DFT results

Formula & Symmetry & System & Theory & Remark & Result & expt. \\
\hline
tetragonal Cs2SeI4 & No. 139 & +3% equibiaxial strain in (001), other strain components zero & r2SCAN+D4 & without LO-TO splitting & ω_max(Γ) 136 cm⁻¹ & - \\
monoclinic PdNb2S4Se2 & No. 12 & +1% [010] uniaxial strain, lateral dimensions fixed & rVV10 & - & minimum optical phonon frequency ω_min at the Γ point (imaginary modes negative) 72.47 cm⁻¹ & - \\
CGe2Si5 & I-42m & +1.5% shear strain between [110] and [001] & rSCAN & - & theoretical min. direct gap 0.503 eV & - \\
rhombohedral NbAgCo3Ni & No. 160 & - & r2SCAN & - & V/N 12.8 Å³ per atom & - \\
hexagonal Ni2GaSi & No. 194 & - & PBEsol & - & c33 326.7 GPa; c44 6.15 GPa; Poisson's ratio νH in the Hill approximation 0.407 & - \\
SrMn2Bi2 & I4/mmm & at 0.5 GPa & r2SCAN & without LO-TO splitting & ω_max(Γ) 190 cm⁻¹ & - \\
TaNb3As4O4 & Cm & - & HSE06 & - & formation energy from the elements -1.15 eV atom⁻¹ & - \\
Heusler TiCo2Si & - & - & BLYP & - & DOS within ~0.2 eV of EF 0.324 states/eV per atom; mean Fermi velocity ⟨vF⟩ 3.052 10⁵ m/s; spin polarization P close to the Fermi level 70.16 %; largest local magnetic moment (spin contribution) 1.013 Bohr magnetons & - \\
tetragonal Mn4Fe2AlPb & No. 139 & - & PBEsol & doubtful & DOS within ~0.4 eV of EF 0.968 states/eV per atom & - \\
hexagonal TaZnNi & No. 194 & - & r2SCAN & - & out-of-plane (c-axis) ρλ product 7.735 10⁻¹⁶ Ω m² & - \\
gamma-TiCu & - & -2.4% biaxial strain parallel to (100) & r2SCAN & - & DOS within ~0.2 eV of EF 0.565 states/eV per atom; mean Fermi velocity ⟨vF⟩ 3.936 10⁵ m/s; energy difference ΔE with respect to the unstrained lattice 9.993 meV/atom; mean in-plane normal stress in the tension-positive convention -4.770 GPa & - \\
BaCd2AgZn & I4mm & - & HSE06 & - & theoretical VBM–CBM gap 0.00 eV & - \\
tetragonal Rb3TaO8 & No. 121 & - & WC & - & V/N 16.3 Å³ per atom & volume 16.76 Å³/atom (diffraction) \\
orthorhombic Ca2ThS4 & No. 65 & [001] axis strained uniaxially by -1.5% & PET-MAD-S 1.6 (machine-learned potential) & - & energy difference ΔE with respect to the unstrained lattice 1.915 meV/atom; σ (uniaxial, tension positive) -1.547 GPa & - \\
tetragonal FePdPt2 & No. 123 & [110] axis strained uniaxially by +0.75% & r2SCAN & - & cell length a 3.900 Å; lattice parameter c 3.849 Å; ρ 15.68 g cm⁻³; average distance from each atom to its closest neighbor 2.739 Å; smallest first-neighbour distance of iron 2.739 Å; distance from iron to the furthest atom in its first coordination sphere 2.768 Å & - \\
La2Ag3Si & Pmm2 & - & N12 & - & DOS within ~0.2 eV of EF 0.684 states/eV per atom & - \\
tetragonal CuNiSb & No. 129 & - & r2SCAN+rVV10 & - & V/N 15.1 Å³ per atom & - \\
tetragonal Rh5Pt & No. 123 & - & r2SCAN & - & ρ 14.05 g cm⁻³; average distance from each atom to its closest neighbor 2.677 Å; cell length a 2.701 Å; lattice parameter c 11.49 Å; mean distance between the rhodium site and the 12 closest atoms 2.697 Å & - \\
tetragonal Mo3Ru2Cu3 & No. 115 & - & PBEsol & - & V/N 13.5 Å³ per atom & - \\
orthorhombic TiGaSi & No. 63 & - & HSE06 & - & V/N 14.8 Å³ per atom & - \\
rhombohedral boron monoselenide & No. 166 & at 0.5 gigapascals & HSE06+D3(BJ) & - & theoretical VBM–CBM gap 2.40 eV & - \\
tetragonal indium monobismuthide & No. 129 & +2.4% biaxial strain parallel to (001) & LDA & - & V/N 28.7 Å³ per atom & unstrained InBi (P4/nmm): volume 29.88 Å³/atom (diffraction) \\
Mn3FeNi2 & P4/mmm & - & r2SCAN & - & magnetic moment per atom 2.62 μB per atom & - \\
trigonal In2GaAs2Sb & No. 156 & - & r2SCAN & - & cell length a 4.323 Å; lattice parameter c 10.65 Å; ρ 5.497 g cm⁻³; average distance from each atom to its closest neighbor 2.591 Å; smallest first-neighbour distance of gallium 2.460 Å; distance from gallium to the furthest atom in its first coordination sphere 2.593 Å & - \\
hexagonal NaLuO2 & No. 194 & - & r2SCAN+rVV10+SOC & - & theoretical VBM–CBM gap 3.88 eV & - \\
tetragonal Hf3Rh2Cu & No. 123 & keeping the Hf3Co2Cu lattice & HSE06 & - & minimum optical phonon frequency ω_min at the Γ point (imaginary modes negative) 63.84 cm⁻¹ & - \\
trigonal Mn3Al2Sn & No. 164 & - & optB88-vdW & doubtful: it includes the strain energy of another functional's geometry & formation energy from the elements 0.08 eV atom⁻¹ & - \\
Mg3Cd3Zn4Sn2 & I4/mmm & - & PBEsol & - & DOS within ~0.4 eV of EF 0.338 states/eV per atom; highest zone-center phonon frequency of the computed cell 219.3 cm⁻¹ & - \\
monoclinic GeSi3 & No. 10 & - & HSE06 & - & theoretical min. direct gap 1.180 eV & - \\
VSiC2 & Pmn21 & - & r2SCAN & - & formation energy from the elements -0.02 eV atom⁻¹ & - \\
monoclinic Si2STe2Se & No. 8 & - & rVV10 & - & V/N 31.1 Å³ per atom & - \\
Ga5NAs4 & I-4m2 & - & HSE06 & - & theoretical VBM–CBM gap 0.69 eV & - \\